Calculated properties

| Compound | Space group | System | Functional | Remark | Result | experiment |
|---|---|---|---|---|---|---|
| Ga2SiGeO6 | P31m | pressurized to 12 GPa | r2SCAN | - | atomic volume 11.2 Å³ per atom | - |
| CSe2 | Cmce | at 6 GPa | HSE06 | - | theoretical min. direct gap 1.681 eV | - |
| antifluorite Li2S | - | - | r2SCAN | - | bulk modulus 42 GPa | bulk modulus = 41 GPa |
| intermetallic MnRh2In | P4/mmm | +1% equibiaxial strain in (001) | r2SCAN | - | atomic volume 15.4 Å³ per atom | - |
| Pd2Sn3 | P-3m1 | - | WC | - | mean density of states in a window of roughly ±0.2 eV centred on EF 0.463 states/eV per atom | - |
| Ga2Se3 (gallium selenide) | Pnma | - | LDA | doubtful: it includes the strain energy of another functional's geometry | ΔHf -0.48 eV per atom | Ga2Se3 (phase not stated): formation enthalpy = -406 kJ/mol |
| intermetallic NbAg | P4/mmm | - | MACE-MPA-0 (machine-learned potential) | - | atomic volume 17.7 Å³ per atom | - |
| ZrS3 (zirconium sulfide) | Cmcm | - | LDA | - | CBM effective mass 0.69 m0 | - |